| crystal | space group | system | experimental value | functional | remark | volume [Å³ per atom] |
|---|---|---|---|---|---|---|
| Ir4NiCu | P3m1 | - | - | SCAN | - | 12.9 |
| Zr-V-Co-Cu compound Zr2VCo2Cu | P21/m | - | - | r2SCAN | - | 14.5 |
| NbMoW5 | Cm | -3% biaxial strain in the (001) plane | - | PBEsol | doubtful: it relaxed to a cell whose proportions differ from the given one's by over 8% | 15.4 |
| C5 Nb1 Si3 Ti1 | P3m1 | +1% uniaxial strain along [0001] | - | PBEsol | - | 11.6 |
| AgAlTe2 (silver aluminum ditelluride) | I-42d | at 1.5 GPa | AgAlTe2 (I-42d) at ambient pressure: volume = 29.31 Å³/atom (diffraction) | CHGNet 0.3.0 (machine-learned potential) | - | 30.2 |
| Cu2GaAlSe4 (copper gallium aluminum selenide) | Aem2 | - | - | r2SCAN | - | 21.8 |
| Sc2S3 (discandium trisulfide) | R-3m | - | - | LDA | - | 20.9 |
| Zr-In-Ga compound Zr3In2Ga | P4/mmm | -1.5% uniaxial strain along [100] | - | PET-OMat-S (machine-learned potential) | - | 20.9 |
| Ca5Ir3S12 (calcium iridium sulfide) | P-62m | +0.8% uniaxial strain along [1-100] | - | MACE-MPA-0 (machine-learned potential) | - | 20.9 |
| CsCl-type rhodium aluminide | - | -1.5% biaxial strain in the (001) plane | - | AM05 | - | 12.9 |
| V4CuNi3 | Fmm2 | +0.75% biaxial strain in the (001) plane | - | r2SCAN | - | 11.9 |
| IrCu7 | P4/mmm | - | - | PET-OMat-S (machine-learned potential) | - | 12.2 |
| HgWO4 (mercuric tungstate) | C2/c | - | volume = 13.47 Å³/atom (295 K, diffraction) | PET-OMAD-S (machine-learned potential) | - | 14.2 |
| CrNiF6 (chromium nickel fluoride) | R-3 | - | - | PBEsol | - | 11.4 |
| Cd2 Hg4 S3 Se3 | P3m1 | - | - | r2SCAN | - | 27.7 |
| LaCoGe (lanthanum cobalt germanide) | P4/nmm | -0.75% biaxial strain in the (001) plane | unstrained LaCoGe (P4/nmm): volume = 20.60 Å³/atom (diffraction) | rVV10 | - | 21.0 |
| Bi2RuAlO6 | R-3m | - | - | MACE-MPA-0 (machine-learned potential) | - | 12.6 |
| KScIn2Br6 (potassium scandium indium bromide) | R3 | at 1.5 GPa | - | PBEsol | - | 30.4 |
| SnGe3 (tin germanide) | R3m | at 1.5 GPa | - | GFN1-xTB (tight binding) | - | 25.7 |
| V4SiSe8 | F-43m | - | - | MS-B86bl | - | 21.3 |
| Nb3NiO8 (niobium nickel oxide) | Cm | - | - | r2SCAN+rVV10 | - | 13.0 |
| Mo-W-Ni compound Mo2W3Ni | Amm2 | at 8 GPa | - | PBEsol | - | 14.5 |
| Ir-Pt-Al compound IrPt4Al5 | P4/mmm | - | - | r2SCAN+rVV10 | - | 14.1 |
| Ir-Cu-Al compound IrCu4Al7 | Cmm2 | at 16 GPa | - | PET-OMat-S (machine-learned potential) | - | 13.0 |